With PET-OMat-S (machine-learned potential), we obtain for AgCs5Br4(110) surface (No. 139) (14.5 Å thick layer) a γ_surf of 0.07 J m-2. Calculations on a cobalt atom occupying a nickel lattice site in AuNi4Hf (No. 216) (1-in-16 replacement) with MACE-MPA-0 (machine-learned potential) yield an energy of substitution of 0.38 eV. Calculations on a titanium atom occupying a gallium lattice site in rhombohedral perovskite GaLaO3 (12.5% Ti substitution) with PBEsol+U yield a total magnetization of the cell of 0.999 Bohr magnetons and a maximum atom-resolved spin moment of 0.873 Bohr magnetons. Calculations on WHfO4 (No. 109) with WC yield a density of states N(E) averaged over approximately E_F ± 0.4 eV of 0.373 states/eV per atom. Calculations on NiFe3 (No. 10) with HSE06 hybrid DFT yield a density of states N(E) averaged over approximately E_F ± 0.4 eV of 0.342 states/eV per atom, a spin polarization ratio near the Fermi energy of -31.66 % and a maximum atom-resolved spin moment of 3.146 Bohr magnetons. Calculations on Al3Ru4Mo(100) surface (No. 139) (10.6 Å thick layer) with r2SCAN meta-GGA yield a γ_surf of 2.64 J m-2. Calculations on Ag2Pd3 (Fmmm) with SevenNet-0 (machine-learned potential) yield an atomic volume of 16.4 Å^3/atom. With DFT (PBEsol), we obtain for a molybdenum atom occupying a hafnium lattice site in Pt9TaHf2 (No. 123) (1-in-4 replacement) a density of states N(E) averaged over approximately E_F ± 0.4 eV of 0.536 states/eV per atom, a spin polarization ratio near the Fermi energy of 20.77 %, a total magnetization of the cell of 3.46 Bohr magnetons and a maximum atom-resolved spin moment of 1.950 Bohr magnetons. Calculations on a 2D sheet of TiHfS2Se2 (No. 6) (1 monolayer) with DFT-LDA (remark: doubtful) yield an electron affinity χ of 5.70 eV. Calculations on SiTe (No. 36) with r2SCAN+D3(BJ) yield a lattice constant a of 3.840 Å, a length of lattice vector b of 14.68 Å and a lattice parameter c of 4.062 Å. Calculations on a copper atom occupying a platinum lattice site (site 2 of 4) in SnPt9Zr2 (No. 123) (1-in-18 replacement) with r2SCAN meta-GGA yield a density of states N(E) averaged over approximately E_F ± 0.4 eV of 0.269 states/eV per atom. Calculations on a zinc atom occupying an aluminum lattice site in SnAlV6 (No. 200) (1-in-4 replacement) with PBEsol+DMFT yield a largest persistent d-electron local moment in the paramagnet of 0.490 Bohr magnetons and a largest equal-time local magnetic moment of any d shell of 1.969 Bohr magnetons. Calculations on Zn3AgRh2 (No. 65) with DFT (PBEsol) (remark: without LO-TO splitting) yield an ω_max(Γ) of 232 cm-1. With OFR2, we obtain for a neutral phosphorus vacancy (4-fold site) in Pt7ScCa2P3 (No. 119) (26-site supercell) a density of states N(E) averaged over approximately E_F ± 0.4 eV of 0.397 states/eV per atom. With DFT (PBEsol), we obtain for orthorhombic ZrCaO3 (No. 62) a ΔE_f of -3.38 eV atom⁻¹. When ZrCaO3 (Pnma) is measured, the formation enthalpy is -1767 kJ/mol (298 K, Kubaschewski's thermochemical tables). With optB88-vdW, we obtain for a neutral yttrium self-interstitial in Sc2LuYO6 (No. 146) (40-atom cell, chemical potentials of the pure elements) (remark: doubtful: it includes the strain energy of another functional's geometry) a formation energy of 4.75 eV. Calculations on a neutral vanadium vacancy in VZr2Hf3N6 (No. 99) (48-atom cell, chemical potentials of the pure elements) with r2SCAN meta-GGA (remark: not the ground state) yield a formation energy of 0.91 eV. With r2SCAN meta-GGA, we obtain for Zn2MgS3(010) surface (No. 44) (5.8 Å thick layer) a VBM depth below vacuum of 6.65 eV. With HSE06+D3(BJ), we obtain for Ga6In2Se7S (No. 156) a calculated largest gap near E_F of 1.593 eV and a calculated highest occupied to lowest unoccupied eigenvalue gap of 1.593 eV. With r2SCAN meta-GGA, we obtain for a cadmium atom occupying a cobalt lattice site in GaCo2Fe (No. 225) (1-in-16 replacement) a lattice constant a of 5.741 Å, an average nearest-neighbor distance at the 8-coordinate dopant site of 2.617 Å and a ΔV/V (per-atom volumes) of 3.748 %. With DFT (PBEsol), we obtain for the (100) surface of Cs2MnF2Cl4 (I4/mmm) (13.8 Å film) a maximum atom-resolved spin moment of 2.522 Bohr magnetons. With rVV10, we obtain for Mg3RhAg2 (P4/mmm) (remark: doubtful: it includes the strain energy of another functional's geometry) a ΔE_f of -0.34 eV atom⁻¹. Calculations on a neutral Si-on-Au antisite (site 1 of 3) in Sr2Au4ZnSi3 (P-4m2) (30-atom cell, from the pure elements) with DFT (PBEsol) yield a formation energy of 0.65 eV. Calculations on a germanium atom occupying an aluminum lattice site in AlZn2Rh4Hf (No. 123) (1-in-4 replacement) with DFT (PBEsol) yield a density of states N(E) averaged over approximately E_F ± 0.4 eV of 0.218 states/eV per atom.